Computed values

orthorhombic Cs₂Fe₄SbP₃ [Amm2] by DFT-PBEsol → atomic volume 21.3 Å³ per atom
cubic Rb₃BiS₄ [I-43m] by TASK → electron effective mass 1.50 m₀
IrCu [P4/nmm], (100) surface, 10.8 Å film by r²SCAN+SOC → average DOS within approximately ±0.2 eV of the Fermi level 0.805 states/eV per atom
tetragonal RbCuC₂ [P4₂/mmc], neutral Cu-site vacancy (VCu), 32-atom supercell by r²SCAN+D3(BJ)-ATM → total spin magnetic moment of the cell 0.979 Bohr magnetons, largest single-site spin moment (m_max) 0.136 Bohr magnetons
L12 PdCu3 [Pm-3m], (311) surface, 6.6 Å film by mBEEF → workfunction 4.67 eV
ZrGeO4 [I41/amd] by SCAN+rVV10 → atomic volume 11.7 Å³ per atom [expt.: ZrGeO4 (I41/a): volume 10.41 Å³/atom (diffraction)]
trigonal Si₃C₂Sn [P3m1], O substitutional on C (OC) (site 2 of 4), substitution level 1/12 by DFT-PBEsol → average DOS within approximately ±0.4 eV of the Fermi level 0.151 states/eV per atom
monoclinic VNbO₄ [C2/c], neutral vanadium-site vacancy (v_{V}), 24-atom supercell, elemental reference states by DFT-r2SCAN → defect formation enthalpy ΔHf 4.22 eV
cubic IrNiSi (110) [F-43m], 3.8 Å slab by BLYP → workfunction 4.84 eV
In2SeS, sheet by WC → CBM depth below vacuum 4.46 eV
tetragonal Ir₂RhAl₃ [P4/mmm], neutral Rh-site vacancy (VRh), 24-atom supercell, elemental reference states by DFT-r2SCAN → defect formation enthalpy ΔHf 2.23 eV
Au2Ag2Sn [C2/c] by DFT-r2SCAN → formation enthalpy -0.05 eV/atom
orthorhombic Zr₃CAs [Cmcm], Si substitutional on As (SiAs), substitution level 1/6 by DFT-r2SCAN → substitution energy E_sub 1.07 eV
tetragonal LaZn₃Al (100) [I4mm], 6.5 Å slab by vdW-DF-cx (remark: doubtful: it includes the strain energy of another functional's geometry) → E_surf 1.58 J/m^2
tetragonal La₂ZrRuAs₂O₂ [P-4m2] by DFT-PBEsol → average DOS within approximately ±0.4 eV of the Fermi level 0.280 states/eV per atom
Mg2GeSe4 [I-42m] by DFT-r2SCAN → atomic volume 27.6 Å³ per atom